Calculated properties

KBiSTe (space group Cm, No. 8) by PET-OMAD-S+D3(BJ) (machine-learned potential) -> Voigt–Reuss–Hill shear modulus 13.91 GPa, isotropic Young's modulus in the Voigt–Reuss–Hill (VRH) scheme 35.68 GPa, maximum zone-centre vibrational frequency of the computational cell 250.6 cm-1, energy measured from that of the R3m ordering with an unlike-pair fraction of 33% 90.67 meV per atom, Poisson's ratio (Voigt–Reuss–Hill average) 0.282, longitudinal sound velocity v_l (polycrystalline) 2.840 km/s
Bi3SbS3 (space group P2_1/m, No. 11), (100) plane strained biaxially by -2% by HSE06 -> calculated band gap E_g 0.9 eV
barium ruthenium mercury oxide (Ba2RuHgO6) (space group Fm-3m, No. 225) by BEEF-vdW -> N(E) within ~0.2 eV of E_F 0.583 states/eV per atom, DOS spin polarization near E_F 99.97 %, maximum local spin moment 1.310 Bohr magnetons
Ga2AlN2P (space group Imm2, No. 44), (010) plane strained biaxially by -0.5% by B1WC -> calculated lowest direct bandgap 1.264 eV, median photon energy of the optical transitions 7.052 eV
chalcopyrite CuAlS2 (space group I-42d, No. 122) by vdW-DF3-opt1 -> atomic volume 18 Å3/atom; vs measured: volume = 18.57 Å³/atom (diffraction)
Ca2CdSeO6 (space group Fm-3m, No. 225) by SCAN -> formation enthalpy -1.9 eV/atom
Sn2SiPTe2 (space group P-4m2, No. 115) by rVV10 -> formation enthalpy 0.2 eV/atom
scheelite-type CaMoO4 (space group I4_1/a, No. 88), (100) plane strained biaxially by +1.6% by HSE06 -> c-axis lattice parameter 11.65 Å, crystal density 4.129 g/cc, mean NN distance 1.885 Å, shortest Ca–neighbor distance in the first coordination shell 2.483 Å, longest Ca bond length in the first coordination shell 2.509 Å, ε_⊥ (normal to the (100) plane) -1.223 %; vs measured: unstrained CaMoO4 (powellite, I41/a): a = 5.225, c = 11.432 Å (synthetic, annealed at 1000 C), density = 4.23 g/cm³
Hf-Ni-Li compound HfNi4Li (space group F-43m, No. 216) by HSE06 -> compression modulus 161 GPa
Ba2BiSbO6 (space group Cm, No. 8) by r2SCAN -> calculated lowest direct bandgap 1.140 eV
ordered Hf0.5Ti0.5Cr2 (space group Pmma, No. 51) by vdW-DF-cx -> N(E) within ~0.4 eV of E_F 0.733 states/eV per atom
Mo-Pt-Co compound MoPtCo (space group P2_1/m, No. 11) by AM05 (remark: doubtful: it includes the strain energy of another functional's geometry) -> formation enthalpy -0.2 eV/atom